Simulation summary

With DFT (r2SCAN), we obtain for P-site Ge in trigonal NaCsPH in P3m1, No. 156 (25% Ge-doped) a lattice constant a of 5.131 Å, a lattice constant c of 5.000 Å and a change in volume per atom of 4.214 %.
With PET-OMAD-S (machine-learned potential), we obtain for a (11-20)-oriented trigonal Al6CuPt3 surface in P3m1, No. 156 (8.4-Å-thick slab) a surface energy of 1.40 J/m².
Calculations on the (110) surface of Rh2AgZn3 in P4/mmm (8.6 Å film) with hybrid DFT (HSE06) yield a theoretical band gap of 0.00 eV.
Calculations on In-site Mg (8-fold site) in tetragonal In5Ru4La9 in I4/mmm, No. 139 (1 of 10 replaced) with hybrid DFT (HSE06) yield a density of states within about 0.4 eV of the Fermi level of 0.561 states/eV per atom.
With DFT (r2SCAN), we obtain for Mg-site Pb in tetragonal PtRh2Mg in P4/mmm, No. 123 (1 of 8 replaced) a substitution energy of 1.69 eV.
Calculations on a neutral S self-interstitial in rhombohedral In4SnMnS8 in R3m, No. 160 (28-atom supercell, referenced to the pure elements) with DFT (PBEsol) (remark: not the ground state) yield a formation energy of 0.57 eV.
Calculations on Fe-site Co in trigonal Fe2RuBa3O9 in P-3m1, No. 164 (1 of 4 replaced) with DFT (PBEsol) yield a substitution energy of 1.20 eV.
With DFT (PBEsol), we obtain for a (100)-oriented tetragonal RuMnScSi2 surface in I-4m2, No. 119 (5.8-Å-thick slab) a density of states within about 0.2 eV of the Fermi level of 0.644 states/eV per atom, a spin polarisation near the Fermi level of -10.65 % and a largest spin moment on one atom of 3.040 μB.
Calculations on Al substituting for Si in SiSTe in P-1 (1 in 12) with r2SCAN+D3(BJ) (remark: doubtful) yield a net spin moment of the cell of 0.999 μB.
Calculations on a neutral Mo-site vacancy in tetragonal MoBe12 in I4/mmm, No. 139 (supercell of 52 atoms) with hybrid DFT (HSE06) yield a density of states within about 0.4 eV of the Fermi level of 0.136 states/eV per atom.
With DFT-LDA, we obtain for tetragonal RhTaZr2 in P4/mmm, No. 123 (remark: doubtful: it includes the strain energy of another functional's geometry) a formation energy of -0.35 eV per atom.
Calculations on the (110) surface of PtCu in Pmc21 (11.4 Å film) with DFT (r2SCAN) yield a mean distance to the nearest neighbour of 2.562 Å, a distance between the film's outermost nuclei of 10.04 Å and a shortest distance between two atoms of 2.472 Å.
Calculations on V2Sn in I4/mmm with DFT-LDA (remark: doubtful: it includes the strain energy of another functional's geometry) yield a formation energy of -0.06 eV per atom.
Calculations on a (110)-oriented tetragonal Al2FeSc surface in P4/mmm, No. 123 (8.3-Å-thick slab) with PET-OMat-S (machine-learned potential) yield a surface energy of 1.46 J/m².
With HISS, we obtain for a (100) thin film of CoRh2W (~8 Å thick ({0001} of the parent hexagonal lattice), outermost Co replaced by Cu) (remark: doubtful: a missing or small moment may come from starting with too little spin, or none) a density of states within about 0.2 eV of the Fermi level of 0.367 states/eV per atom.
With GAM, we obtain for a (11-20)-oriented trigonal NiPdK2H6 surface in P-3m1, No. 164 (8.4-Å-thick slab) (remark: doubtful: it includes the strain energy of another functional's geometry) a surface energy of 0.33 J/m².
Calculations on the (100) surface of CaTi2Ir2 in I4/mmm (4.2 Å film) with hybrid DFT (HSE06) (remark: doubtful: it includes the strain energy of another functional's geometry) yield a surface energy of 1.63 J/m².
With hybrid DFT (HSE06), we obtain for O-site N (site 3 of 3) in monoclinic HfY2MgO6 in P2_1/c, No. 14 (1 of 24 replaced) a theoretical widest gap near the Fermi level of 3.098 eV, a theoretical gap between filled and empty levels of 2.653 eV, a net spin moment of the cell of 1 μB and a largest spin moment on one atom of 0.721 μB.
Calculations on a (101)-oriented tetragonal Cu4MgCa2 surface in I4/mcm, No. 140 (9.0-Å-thick slab) with hybrid DFT (HSE06) yield a work function of 3.34 eV.
With DFT (r2SCAN), we obtain for a (100)-oriented tetragonal WTa2ZrC4 surface in I-4m2, No. 119 (11.2-Å-thick slab) a work function of 3.36 eV.
As measured, CaIn2O4 (orthorhombic, Pnma) has a band gap of 3.88 eV (powder, diffuse reflectance). With SOGGA11, we obtain for CaIn2O4 in Cmcm a theoretical widest gap near the Fermi level of 2.220 eV and a theoretical gap between filled and empty levels of 2.220 eV.
Calculations on Pt-site Al (next to 2 Co and 10 Pt) in hexagonal Pt5Co in P-62m, No. 189 (1 of 30 replaced) with PBEsol+DMFT yield a largest lasting moment of a d shell in the paramagnet of 1.705 μB and a largest instantaneous moment of a d shell of 1.964 μB.
With DFT (r2SCAN), we obtain for Al-site Ga (site 1 of 6) in monoclinic ordered Ta0.25Nb0.75Al3 in P2/m, No. 10 (1 of 24 replaced) a density of states within about 0.4 eV of the Fermi level of 0.154 states/eV per atom.
Calculations on Se-site P (site 2 of 6) in monoclinic Zn2CdMg3Se6 in Cm, No. 8 (1 of 18 replaced) with PBEsol+D3(BJ) yield a net spin moment of the cell of 0.997 μB and a largest spin moment on one atom of 0.175 μB.
Calculations on orthorhombic HgPb7Te8 in Pmmm, No. 47 with hybrid DFT (HSE06) yield a theoretical widest gap near the Fermi level of 0.425 eV and a theoretical gap between filled and empty levels of 0.425 eV.
Calculations on a (0001)-oriented hexagonal Zr4Mg3 surface in P6_3/m, No. 176 (9.9-Å-thick slab) with r2SCAN+rVV10 yield a density of states within about 0.2 eV of the Fermi level of 1.008 states/eV per atom.
With DFT (r2SCAN), we obtain for the (10-10) surface of Mg3RhPt2 in P-3m1 (7.6 Å film) a mean distance to the nearest neighbour of 2.614 Å, a distance between the film's outermost nuclei of 6.517 Å and a shortest distance between two atoms of 2.527 Å.
With DFT (PBEsol), we obtain for monoclinic NiCo3B4 in Cm, No. 8 a volume of 7.6 Å³ per atom.
Calculations on a neutral O-site vacancy (site 1 of 2) in tetragonal RhK4O5 in I4, No. 79 (30-atom supercell, referenced to the pure elements) with DFT (PBEsol) yield a formation energy of 0.95 eV.
When undoped NiMoO4 (P2/c) is measured, the band gap is 1.7 eV (polycrystal, 295 K, optical reflectance edge). Calculations on Mo-site Re in wolframite-type nickel molybdate in P2/c, No. 13 (1 of 4 replaced) with HISS (remark: not the ground state; doubtful) yield a theoretical widest gap near the Fermi level of 2.091 eV.
Calculations on monoclinic TaMg2N3 in C2/m, No. 12 with hybrid DFT (HSE06) (remark: doubtful: it includes the strain energy of another functional's geometry) yield a formation energy of -1.22 eV per atom.
Calculations on rhombohedral GaIn3ScN5 in R3m, No. 160 with hybrid DFT (HSE06) (remark: doubtful) yield a formation energy of -0.36 eV per atom.